{"formula": "Ba4AsTe2I", "sg": "I4/mmm", "xc": "DFT (r2SCAN)", "volume [Å³ per atom]": 43.0}
{"formula": "Al2Co3Cu", "sg": "P4mm, No. 99", "case": "(001)-plane biaxial strain: -1.5%", "xc": "DFT-PBEsol", "volume [Å³ per atom]": 11.3}
{"formula": "Pt5Rh", "sg": "Cmmm, No. 65", "case": "(010)-plane biaxial strain: +3%", "xc": "DFT-PBEsol", "volume [Å³ per atom]": 15.1}
{"formula": "Al2SeSH2", "sg": "P1", "xc": "rVV10", "volume [Å³ per atom]": 20.1}
{"formula": "O2Sc2Sn", "sg": "I4/mmm, No. 139", "xc": "hybrid DFT (HSE06)", "volume [Å³ per atom]": 17.0}
{"formula": "Nb2Si2W", "sg": "P4/mbm, No. 127", "xc": "DFT (r2SCAN)", "volume [Å³ per atom]": 15.3}
{"formula": "AgHfPdPt", "sg": "I-4m2, No. 119", "xc": "AM05", "volume [Å³ per atom]": 16.0}
{"formula": "ordered MgTe0.25S0.75", "sg": "Cm, No. 8", "xc": "SCAN+rVV10", "volume [Å³ per atom]": 24.8}
{"formula": "B3CY2", "sg": "Imm2, No. 44", "xc": "DFT (r2SCAN)", "volume [Å³ per atom]": 11.3}
{"formula": "Ti3Nb2Pd", "sg": "P4/mmm", "xc": "vdW-DF3-opt2", "volume [Å³ per atom]": 16.5}
{"formula": "Al2GaSb3", "sg": "P3m1, No. 156", "case": "under 2 GPa", "xc": "SCAN+rVV10", "volume [Å³ per atom]": 28.0}
{"formula": "rhombohedral BaBiO3", "sg": "R-3", "observed": "volume 16.58 Å³/atom (diffraction)", "xc": "AM05", "volume [Å³ per atom]": 17.0}